PET-OMat-S (machine-learned potential) run on MgNi2Al (Fm-3m) finished: volume = 12.8 Å³/atom
GGA-PBEsol run on Al4GaP3As2 (Cm) finished: volume = 21.3 Å³/atom
GGA-PBEsol run on ilmenite NiTiO3 (R-3) (remark: not the ground state) finished: volume = 9.8 Å³/atom [experimental value: volume 10.11 Å³/atom (diffraction)]
r2SCAN meta-GGA run on NiAu2Sn4 (C2/m) finished: volume = 21.8 Å³/atom
SevenNet-0 (machine-learned potential) run on ZnSnAsSb (I212121) finished: volume = 29.2 Å³/atom
HSE06 hybrid DFT run on K2MnI6 (Fm-3m) finished: volume = 40.5 Å³/atom
GGA-PBEsol run on Sc3AuIn2 (P4/mmm) finished: volume = 20.8 Å³/atom
r2SCAN meta-GGA run on FeCo3Si2 (C2/m) (remark: doubtful) finished: volume = 10.8 Å³/atom